Computed values

| crystal | space group | theory | formation energy [eV per atom] | experimental value |
|---|---|---|---|---|
| La2S3 | P21/m | r2SCAN meta-GGA | -2.5 | La2S3 (phase not stated): formation enthalpy -1284 kJ/mol (298 K) |
| Cu2Te2Se | No. 2 | r2SCAN meta-GGA | 0.0 | - |
| SmPdZn | No. 189 | r2SCAN meta-GGA | -0.7 | - |
| CsNdHgSe3 | Cmcm | r2SCAN+rVV10 | -1.5 | - |
| Au6Cd8Al | No. 148 | r2SCAN meta-GGA | -0.2 | - |
| SrGa2As2O7 | No. 155 | HSE06 hybrid DFT | -1.9 | - |
| CsCl-type MgRh | - | r2SCAN+rVV10 | -0.4 | - |
| Cu2HfSe3 | No. 12 | r2SCAN meta-GGA | -0.9 | - |
| InGa2S4 | Fd-3m | r2SCAN meta-GGA | -0.6 | - |
| MgPt8 | No. 139 | r2SCAN meta-GGA | -0.3 | - |
| AcSeBr | No. 14 | r2SCAN+rVV10 | -2.4 | - |
| SrCuP | No. 194 | r2SCAN meta-GGA | -1.0 | - |
| SnGeO4 | No. 82 | r2SCAN meta-GGA | -1.6 | - |
| K4Ta3NbO12 | No. 166 | r2SCAN meta-GGA | -2.9 | - |
| Sr2PtSi3 | No. 191 | r2SCAN meta-GGA | -0.8 | - |
| Nd3AlGe3 | Imm2 | r2SCAN meta-GGA | -0.8 | - |
| RbCu2TaSe4 | No. 40 | r2SCAN meta-GGA | -0.9 | - |
| Ba3Mn2RuO9 | No. 12 | r2SCAN+U | -2.4 | - |
| CsSn2Bi2 | No. 139 | r2SCAN+rVV10 | -0.2 | - |
| Zr6AgIn | I-4m2 | r2SCAN meta-GGA | -0.1 | - |
| CA6 | No. 186 | r2SCAN meta-GGA | -3.3 | CaAl12O19 (hibonite, P63/mmc): formation enthalpy -10700 kJ/mol (298 K) |
| Na2MgSnTe4 | No. 5 | r2SCAN+rVV10 | -0.8 | - |
| lithium nitridoborate | No. 136 | HSE06 hybrid DFT | -0.9 | formation enthalpy -0.9233 eV/atom (high-temperature oxide melt drop solution calorimetry) |
| Cu2HgSnTeS3 | No. 8 | HSE06 hybrid DFT | -0.3 | - |